DFT results

Calculations on cubic distrontium silicide with r2SCAN+D3(BJ) yield a formation energy of -0.47 eV/atom. In experiments on Sr2Si (Pnma), the formation enthalpy is -119.1 kJ/mol (powder, 298 K, Knudsen effusion mass spectrometry and weight loss). With PBEsol, we obtain for rhombohedral CuInI4 (R-3m, rhombohedral) a formation energy of -0.26 eV/atom. Calculations on hexagonal LaYRh6Al4 (P6/mmm, hexagonal) with r2SCAN (remark: doubtful: it includes the strain energy of another functional's geometry) yield a formation energy of -0.96 eV/atom. With PBE, we obtain for tetragonal Ta3W2C5 (I4/mmm, tetragonal) a formation energy of -0.30 eV/atom. Calculations on monoclinic Hg4TeSeS2 (Cm, monoclinic) with PBEsol yield a formation energy of -0.15 eV/atom. With PBEsol, we obtain for orthorhombic TaWNb (Amm2, orthorhombic) a formation energy of -0.05 eV/atom. Calculations on trigonal Ag14Fe2O9 (P-3, trigonal) with PBE+U yield a formation energy of -0.42 eV/atom. Calculations on tetragonal Ta3SbS10 (P4mm, tetragonal) with MACE-MPA-0 (machine-learned potential) yield a formation energy of -0.31 eV/atom. With PBEsol, we obtain for perovskite rubidium manganese trifluoride a formation energy of -2.55 eV/atom. Calculations on trigonal Fe3Co2Ni (P-3m1, trigonal) with MACE-MPA-0 (machine-learned potential) yield a formation energy of -0.01 eV/atom. With r2SCAN+rVV10, we obtain for monoclinic Sn4S2TeSe (Pm, monoclinic) a formation energy of -0.45 eV/atom. Calculations on GaAl3N4 (Pmc21) (Pmc21 order with 33% unlike pairs) with MACE-MPA-0 (machine-learned potential) yield a formation energy of -1.23 eV/atom. Calculations on monoclinic As2Sb2SeTe5 (Pm, monoclinic) with MACE-MPA-0 (machine-learned potential) (remark: doubtful: it includes the strain energy of another functional's geometry) yield a formation energy of -0.07 eV/atom. Calculations on CoCu3Al8 (C2) with PBEsol (remark: doubtful: it includes the strain energy of another functional's geometry) yield a formation energy of -0.24 eV/atom. With WC, we obtain for orthorhombic VFeCoNi (Pmmm, orthorhombic) (remark: doubtful: it includes the strain energy of another functional's geometry) a formation energy of -0.20 eV/atom. Calculations on tetragonal Ta3NbIr4 (I4/mmm, tetragonal) with SevenNet-l3i5 (machine-learned potential) yield a formation energy of -0.55 eV/atom. Calculations on hexagonal TbNdNi2As2 (P6_3/mmc, hexagonal) with PBE yield a formation energy of -1.05 eV/atom. With PBEsol, we obtain for Pt6AgZn (P4/mmm) a formation energy of -0.15 eV/atom. With r2SCAN, we obtain for orthorhombic Nb3HfO8 (C222, orthorhombic) (remark: doubtful: it includes the strain energy of another functional's geometry) a formation energy of -2.96 eV/atom. With optB88-vdW, we obtain for AlB4N5 (R3m) a formation energy of -1.22 eV/atom. With LDA, we obtain for orthorhombic CsAsCl4 (Cmmm, orthorhombic) (remark: doubtful: it includes the strain energy of another functional's geometry) a formation energy of -1.21 eV/atom. With MACE-MPA-0 (machine-learned potential), we obtain for cubic MnNi2P (Fm-3m, cubic) a formation energy of -0.17 eV/atom. Calculations on tetragonal hafnium titanate (HfTiO4) (P-4m2, tetragonal) with LDA yield a formation energy of -3.67 eV/atom. Experiment gives HfTiO4 (orthorhombic alpha-PbO2 type, disordered, Pbcn) a formation enthalpy of -2034 kJ/mol (powder, 298 K, oxide-melt solution calorimetry with tabulated oxide enthalpies). Calculations on hexagonal NbSbI (P-6m2, hexagonal) with PBE (remark: doubtful: it includes the strain energy of another functional's geometry) yield a formation energy of -0.05 eV/atom. Calculations on Bi2ScAlO6 (P4/mmm) with PBE (remark: doubtful: it includes the strain energy of another functional's geometry) yield a formation energy of -2.01 eV/atom. With WC, we obtain for lacunar spinel V4AlS8 (F-43m, cubic) (remark: doubtful: it includes the strain energy of another functional's geometry) a formation energy of -1.05 eV/atom. Calculations on tetragonal Ba2RuPbO6 (P4/mmm, tetragonal) with PBE yield a formation energy of -1.69 eV/atom. With LDA, we obtain for SbNbO4 (P21/c) (remark: doubtful: it includes the strain energy of another functional's geometry) a formation energy of -2.36 eV/atom. With PBEsol, we obtain for CuCo7 (P4/mmm) a formation energy of 0.07 eV/atom. With PBE, we obtain for PtAuCd2Ge2 (R-3m) a formation energy of -0.18 eV/atom. Calculations on trigonal Pb2Zn2S3Se (P3m1, trigonal) with WC (remark: doubtful: it includes the strain energy of another functional's geometry) yield a formation energy of -0.49 eV/atom. Calculations on Co2Ag2AlAs (P3m1) with PET-OMat-S (machine-learned potential) yield a formation energy of 0.05 eV/atom.